Formula & Symmetry & expt. & Theory & Theoretical VBM–CBM gap [eV] \\
\hline
Sn₂Bi₂O₇ & Cc & Sn2Bi2O7 (phase not stated): optical gap = 2.75 eV (Tauc plot, hydrothermal powder, UV-vis diffuse reflectance) & HSE06 & 3.75 \\
tetragonal Mo₂B & - & band gap = 0 eV (a metal, no gap) & r²SCAN & 0.00 \\
Ga₉In₉AuCu₁₇O₃₆ & P3m1 & - & r²SCANh & 1.60 \\
MgAc₂SiN₄ & Pnma & - & HSE06 & 1.75 \\